According to DFT-HSE06, tetragonal In5AgTe8 (P-42m) has a calculated bandgap energy of 1.10 eV. Experimentally, it has a band gap of 1.11 eV (optical).
According to DSH, rhombohedral AlInN2 (R-3m) (biaxially strained by +3.6% in the (0001) plane, cell otherwise fixed) has a calculated bandgap energy of 2.28 eV. As measured, Al0.5In0.5N (alloy, wurtzite, P63mc) has an optical gap of 2.56 eV (film, sputtered on sapphire, degenerate n-type 10^20-10^21 cm-3, Burstein-Moss shifted).
At the DFT-PBEsol level, Ni3SbSn2 (P6/mmm) shows a calculated bandgap energy of 0.00 eV.
At the WC level, hexagonal BeLiAs (P6_3/mmc) shows a calculated bandgap energy of 0.00 eV.
At the AM05 level, trigonal Ni3Rh5Ir (P31m) shows a calculated bandgap energy of 0.00 eV.
At the DFT-HSE06 level, tetragonal Rb2AsCl5 (I4mm) shows a calculated bandgap energy of 4.15 eV.
According to DFT-PBEsol, LaZnSi (I-4m2) (on the lattice of LaAuSi) has a calculated bandgap energy of 0.00 eV.
According to DFT (LDA), Ca4TeSBr2 (P2/m) has a calculated bandgap energy of 0.00 eV.
According to DFT-HSE06, Ba2Mn2FeCoP4 (C222) has a calculated bandgap energy of 0.00 eV.
According to DFT-HSE06, orthorhombic Au3Pt2Ba (Cmmm) has a calculated bandgap energy of 0.00 eV.
At the DD-r2SCANH level, orthorhombic ZnCdMg2S4 (Amm2) shows a calculated bandgap energy of 4.14 eV.
According to DFT-HSE06, orthorhombic Sr3BaSbBr5 (Imm2) (ε_biax = -2.4% in the (010) plane) has a calculated bandgap energy of 1.92 eV.
At the DFT-r2SCAN level, NbMo (Fd-3m) (on the lattice of VMo) shows a calculated bandgap energy of 0.00 eV.
At the DFT-HSE06 level, trigonal GaTaTiC (P-3m1) (ε_biax = +3% in the (0001) plane) shows a calculated bandgap energy of 0.00 eV.
At the DFT-HSE06 level, orthorhombic Sr4SSe3 (Cmmm) shows a calculated bandgap energy of 3.15 eV.
According to DD-r2SCANH, rhombohedral CdSnO3 (cadmium metastannate) (R3c) has a calculated bandgap energy of 3.36 eV. Experimentally, CdSnO3 (Pnma) has an optical gap of 3.0 eV (at an unstated temperature).
At the DFT-r2SCAN level, BaPtBiO6 (P312) (-1% uniaxial strain along [11-20]) shows a calculated bandgap energy of 0.00 eV.
At the SOGGA level, orthorhombic AlNiMo (Imma) shows a calculated bandgap energy of 0.00 eV.
According to DFT-HSE06, monoclinic Zn2CdBeS4 (Cm) has a calculated bandgap energy of 3.23 eV.
At the PBEsol0 level, orthorhombic TlRb2NO4 (Imm2) shows a calculated bandgap energy of 4.96 eV.
At the r2SCAN+SOC level, orthorhombic MoZrHf2Si2 (Fmm2) shows a calculated bandgap energy of 0.00 eV.
According to DFT-PBEsol, trigonal In3Pd2 (P-3m1) (-1.2% [0001] uniaxial strain) has a calculated bandgap energy of 0.00 eV.
According to OFR2, MoPt2-type Ni2Cr has a calculated bandgap energy of 0.00 eV.
According to r2SCAN0, 4H-silicon carbide (P6_3mc) (pressurized to 2.5 GPa) has a calculated bandgap energy of 4.13 eV. In experiments on SiC (4H, P63mc) at ambient pressure, the band gap is 3.2 eV (298 K).